Calculated properties

Hf3Co3Ni3In2Ga (Imm2); PET-OMat-S (machine-learned potential); incompressibility 148 GPa
In3Al2N4Sb (Imm2); r2SCAN; electronic density of states near the Fermi level (within about 0.2 eV) 0.143 states/eV per atom
MgMoSe₄ (P2/c); PBEsol; E_form -0.44 eV per atom
VAl5 (P6322); PET-OMAD-S (machine-learned potential); volume per atom 15.0 Å^3/atom
CdZn₄S₂Se₃ (R3m); r2SCAN; volume per atom 22.6 Å^3/atom
MgZn2F6 (P-31m), at 16 GPa; SevenNet-l3i5+D3(BJ) (machine-learned potential); volume per atom 10.0 Å^3/atom
Sn₂TeSe₂S₄ (C2); MS0 (remark: doubtful: it includes the strain energy of another functional's geometry); alloy formation enthalpy from the P3̄1m parent compounds Sn₂TeS₆ and Sn₂TeSe₆ 3.714 meV per atom
Cu5Ag (F-43m); WC; volume per atom 12.8 Å^3/atom
anti-NiAs-type niobium nitride, (112̄0)-plane biaxial strain: +0.5%; PET-OMat-S (machine-learned potential); volume per atom 11.0 Å^3/atom [expt.: unstrained NbN (P63/mmc): volume 10.55 Å³/atom (diffraction)]
TiTa2Ru5Al2 (P4/mmm); r2SCAN; calculated E_g 0.00 eV
CdSc2ZrO (P4/mmm), on the lattice of MgSc2ZrO; mBEEF; electronic density of states near the Fermi level (within about 0.2 eV) 0.599 states/eV per atom
Ba2ZrSnO6 (P4/mmm); PBEsol; m_e* 0.31 m0